With r2SCAN+D3(BJ), we obtain for MoSeS (C2/m) a direction-averaged hole mass m_h (harmonic mean) of 0.832 m_e. Calculations on PtPdNi2Ge4 (Pm, #6) ((001) biaxial strain, ε = +2%) with PBEsol yield an electronic DOS in a window of about ±0.2 eV centered on the Fermi energy of 0.276 states/eV per atom, a strain energy of 7.455 meV per atom and a ⟨σ_∥⟩ (tension positive) of 4.095 GPa. Calculations on ordered Ge0.5Sn2.5N4 (Pm, #6) with PBE+D3(BJ) (remark: without LO-TO splitting) yield a top zone-centre optical mode of 776 cm⁻¹. Calculations on ordered Ge0.5Si0.5O2 (Cc, #9) ((001) biaxial strain, ε = -0.8%) with PBE yield a theoretical E_g^dir of 4.190 eV. Calculations on Y3Sc2InN6 (P2/m, #10) (+1.5% [100] uniaxial strain, lateral dimensions fixed) with PBEsol yield a theoretical E_g^dir of 0.536 eV. Calculations on CdHgZn2S4 (Cm, #8) ((100) biaxial strain, ε = -3%) with TPSS yield a direction-averaged hole mass m_h (harmonic mean) of 0.328 m_e. Calculations on fcc copper with LDA yield an electronic DOS in a window of about ±0.2 eV centered on the Fermi energy of 0.286 states/eV per atom, an average v_F of 11.22 10⁵ m/s, a Voigt–Reuss–Hill shear modulus of 63.08 GPa, a polycrystalline Young's modulus (Hill) of 170.1 GPa, a single-crystal elastic constant C11 of 229.6 GPa and a single-crystal elastic constant C12 of 165.0 GPa. Measurements on it find a shear modulus of 46 GPa (99.90% pure), a Young's modulus of 120 GPa (hard drawn), a C11 of 170 GPa (single crystal, 300 K, ultrasonic pulse-echo) and a C12 of 122.1 GPa (fcc). Calculations on NaKCl2 (R-3m) with HSE06@PBE yield a theoretical E_g^dir of 6.224 eV.